r²SCAN gives Cr4FeLiS8 [F-43m] a maximum atomic magnetic moment μ_max of 3.53 μ_B, a magnetic polarization J of 0.33 T and an energy of the lowest non-ferromagnetic order relative to the ferromagnetic state of -106 meV per magnetic atom. r²SCAN+rVV10 predicts that CuAgF4 [P21/c] has a maximum atomic magnetic moment μ_max of 1.01 μ_B, a magnetic polarization J of 0.33 T, a Fermi-level spin polarization magnitude of 100 % and an energy of the lowest non-ferromagnetic order relative to the ferromagnetic state of 16 meV per magnetic atom. r²SCAN+U gives ReMn2CoO6 [R3] a maximum atomic magnetic moment μ_max of 4.10 μ_B, a magnetic polarization J of 0.00 T, a Fermi-level spin polarization magnitude of 0.0 % and an energy of the lowest non-ferromagnetic order relative to the ferromagnetic state of -32 meV per magnetic atom. r²SCAN gives Sr2YOsO6 [P21/c] a maximum atomic magnetic moment μ_max of 1.37 μ_B, a magnetic polarization J of 0.00 T and an energy of the lowest non-ferromagnetic order relative to the ferromagnetic state of -48 meV per magnetic atom. In the lab, Sr2YOsO6 (P21/c) shows an ordered moment of 1.91 μB (for Os, by neutron diffraction). r²SCAN predicts that Zn2Fe2Th [I4/mmm] has a maximum atomic magnetic moment μ_max of 2.43 μ_B, a magnetic polarization J of 0.00 T, a Fermi-level spin polarization magnitude of 0.0 % and an energy of the lowest non-ferromagnetic order relative to the ferromagnetic state of -10.3 meV per magnetic atom. r²SCAN gives AgBaF6 [C2/m] a maximum atomic magnetic moment μ_max of 0.39 μ_B. r²SCAN gives MnSrSb2 [P4/nmm] a maximum atomic magnetic moment μ_max of 4.16 μ_B, a magnetic polarization J of 0.00 T, a Fermi-level spin polarization magnitude of 0.0 % and an energy of the lowest non-ferromagnetic order relative to the ferromagnetic state of -316 meV per magnetic atom. In experiments on MnSrSb2 (orthorhombic Pnma), the ordered moment is 3.8 μB (for Mn, neutron diffraction). r²SCAN+U gives CoSrO2 [Cmcm] a maximum atomic magnetic moment μ_max of 2.41 μ_B, a magnetic polarization J of 0.00 T and an energy of the lowest non-ferromagnetic order relative to the ferromagnetic state of -77.9 meV per magnetic atom. r²SCAN predicts that FeLiSe2 [Pc] has a maximum atomic magnetic moment μ_max of 3.48 μ_B, a magnetic polarization J of 0.00 T and an energy of the lowest non-ferromagnetic order relative to the ferromagnetic state of -250 meV per magnetic atom. r²SCAN+U predicts that ZrFeCsF7 [Cmcm] (remark: the magnetic order is undecided) has a maximum atomic magnetic moment μ_max of 3.51 μ_B, a magnetic polarization J of 0.30 T and an energy of the lowest non-ferromagnetic order relative to the ferromagnetic state of 0.0 meV per magnetic atom. r²SCAN predicts that CuTl2O4 [Cmce] has a maximum atomic magnetic moment μ_max of 0.53 μ_B, a magnetic polarization J of 0.00 T, a Fermi-level spin polarization magnitude of 0.0 % and an energy of the lowest non-ferromagnetic order relative to the ferromagnetic state of -105.5 meV per magnetic atom. r²SCAN+U predicts that CsFeO2 [I-42d] has a maximum atomic magnetic moment μ_max of 3.67 μ_B, a magnetic polarization J of 0.00 T and an energy of the lowest non-ferromagnetic order relative to the ferromagnetic state of -344 meV per magnetic atom. In experiments on CsFeO2 (Pbca), the ordered moment is 3.9 μB (for Fe, neutron powder diffraction). r²SCAN+U gives VCl2 (vanadous chloride) [C2/c] a maximum atomic magnetic moment μ_max of 2.45 μ_B, a magnetic polarization J of 0.00 T and an energy of the lowest non-ferromagnetic order relative to the ferromagnetic state of -87.6 meV per magnetic atom. r²SCAN+rVV10 gives brunogeierite (iron(II) orthogermanate) a maximum atomic magnetic moment μ_max of 3.46 μ_B, a magnetic polarization J of 1.28 T, a Fermi-level spin polarization magnitude of 99 % and an energy of the lowest non-ferromagnetic order relative to the ferromagnetic state of 21 meV per magnetic atom. Measurements on it find an ordered moment of 4.05 μB (for Fe, the largest amplitude of a modulated moment, at 1.8 K, by neutron diffraction, on a powder). r²SCAN+U predicts that VTl3NaCl6 [R-3m] (remark: the magnetic order is undecided) has a maximum atomic magnetic moment μ_max of 2.50 μ_B, a magnetic polarization J of 0.00 T and an energy of the lowest non-ferromagnetic order relative to the ferromagnetic state of 0.0 meV per magnetic atom. r²SCAN+U predicts that MgHf5V4F30 [R-3] (remark: the magnetic order is undecided) has a maximum atomic magnetic moment μ_max of 2.28 μ_B, a magnetic polarization J of 0.00 T and an energy of the lowest non-ferromagnetic order relative to the ferromagnetic state of -1 meV per magnetic atom.